We ran TASK on stishovite (SiO<sub>2</sub>) (P4<sub>2</sub>/mnm, No. 136) (pressure: 16 GPa) and found that its hole mass (harmonic mean over directions) is 1.011 m_e.

As measured, InGaO3 (P63/mmc) has a volume of 11.42 Å³/atom (diffraction). We ran DFT-LDA on hexagonal InGaO3 (P63/mmc) and found that its volume is 11.4 Å³ per atom.